Computed values

compound  symmetry  theory  cell volume per atom [Å³ per atom]  observed
Mn2 Ni1 S4  C2/m, no. 12  r²SCAN  16  -
manganese carbonate  Pnma, no. 62  r2SCAN+U  11  MnCO3 (R-3c): volume = 10.32 Å³/atom (diffraction)
Ba2In2SnBi4  C2/m  r2SCAN+rVV10  34  -
Au2 Cu1 Sc1  Pmmn, no. 59  r²SCAN  17  -